r²SCAN+rVV10 gives heterogenite (cobalt oxyhydroxide) (R-3m) a cell volume per atom of 7.5 A^3/atom. In the lab, CoO2H (P63/mmc) shows a volume of 7.77 Å³/atom (diffraction).

r²SCAN+rVV10 predicts that Th3SnB (Pm-3m) has a ΔH_f of -0.27 eV/atom.

PBEsol interface lineup with HSE06 bulk band edges including spin-orbit coupling predicts that the type-A NiSi2/Si interface with 1/3 ML of In in plane 2 and a doping concentration of 2.5 × 10²⁰ cm⁻³ has an electron injection barrier of 0.816 eV.

r2SCAN gives NbNiB (Cmcm) a net spin moment of 0.00 μ_B/atom.

PBE predicts that CsIr2AsP (001) (I4mm) (same facet, different termination) has a specific surface energy of 0.37 J/m^2.

r2SCAN predicts that the (001) surface of KAu3Sn3 (Pmmn) (another cut) has a specific surface energy of 0.46 J/m^2.

r2SCAN predicts that RbMgBO3 (P2_13) has a self-trapped hole (STH) binding energy of 1.04 eV and a depth of the hole polaron level of 2.82 eV.

GW (G0W0 from r²SCAN) predicts that Sr4Ca2Se3Cl6 (P31m) (start: r²SCAN) has a computed band gap E_g of 5.68 eV.

LDA predicts that lanthanum on a film of 3 MgS atomic layers on (110)-oriented GaP has an electron injection barrier of 1.35 eV, a midgap state density (log10) of 12.52 per eV and cm² and a work of separation W_sep of 1.52 J/m^2.

r2SCAN predicts that ZrCuGe (Pnma) has a net spin moment of 0.00 μ_B/atom.

r2SCAN gives BaPd4Cd (010) (Cmmm) a specific surface energy of 1.11 J/m^2.

r2SCAN gives Na10Li18Si7O28 (P1) a net spin moment of 0.00 μ_B/atom.